DFT results

MS-PBEl run on AgAl3Bi2Se2 (P-4m2), at 3 gigapascals finished: volume = 27.2 Å³ per atom
r²SCAN+D3(BJ) run on C22H18Cl2N2Pd (P-1), at 2 gigapascals finished: volume = 9.0 Å³ per atom [measured: C22H18Cl2N2Pd (P-1) at ambient pressure: volume = 10.53 Å³/atom (200 K, diffraction)]
DFT (PBEsol) run on WCu7 (I4/mmm) finished: volume = 12.0 Å³ per atom
DFT (PBEsol) run on Cd2HgZnS4 (Pm), biaxial ε_∥ = -1.5%, (001) plane finished: volume = 23.1 Å³ per atom
DFT (r2SCAN) run on AuSbTe (C2/c) finished: volume = 28.4 Å³ per atom
DFT (LDA) run on HgSnSeTe (P6_3mc) finished: volume = 30.4 Å³ per atom
DFT (PBEsol) run on Fe2Pt5Ni3 (C2/m) finished: volume = 13.1 Å³ per atom
PET-OMat-S (machine-learned potential) run on CdSnSTe (P21/m) finished: volume = 27.1 Å³ per atom